Formula; Symmetry; Theory; Volume [Å³/atom]; observed
Cs₈Ga₅H₁₅; Fd-3; DFT (r2SCAN); 23.0; volume = 23.18 Å³/atom (298 K, diffraction)